First-principles data

Ga2Al5As7 (P1), Mg-on-Ga substitution, 1 out of 4
functional: DFT-PBEsol
substitution energy E_sub: 0.52 eV

InGaAlAs3 (P1), neutral Al on the Ga site (site 2 of 2), supercell size: 24 atoms
functional: DFT-PBE
mean outward relaxation of the nearest neighbours around the defect: -0.014 angstrom
maximum atomic displacement in the host lattice: 0.021 angstrom

Sb2InP3 (P-6m2)
functional: DFT-PBE
calculated bandgap energy: 0.00 eV

NiCu5 (C2/m), (010) facet, 5.4 Å slab
functional: DFT-PBE
γ_surf: 1.64 J m-2

Al2CO (Ima2), As substituting for O (site 2 of 2), 1 in 8
functional: RPBE
remark: doubtful
net spin magnetic moment per cell: 0.318 μ_B
maximum spin magnetic moment on a single atom: 0.054 μ_B

BaZrO3 (P4/mmm), neutral Ba-site vacancy, 30-atom simulation cell, +1.5% equibiaxial strain parallel to (001)
functional: DFT-HSE06
calculated largest Eg near the Fermi energy: 3.929 eV
calculated energy gap between occupied and unoccupied states: 0.000 eV
net spin magnetic moment per cell: 2 μ_B
maximum spin magnetic moment on a single atom: 0.271 μ_B
experiment: undoped BaZrO3 (Pm-3m): band gap 5.1 eV (powder, UV-vis diffuse reflectance)

Ga4PAs3 (Amm2), neutral Ga vacancy (next to 4 As), 32-atom cell
functional: DFT-PBEsol
mean outward relaxation of the nearest neighbours around the defect: -0.308 angstrom
maximum atomic displacement in the host lattice: 0.332 angstrom

Fe2CoNi (Pmma)
functional: MEAM (force field)
remark: doubtful: it relaxed to a cell whose proportions differ from the given one's by over 8%
average volume per atom: 11.5 Å³/atom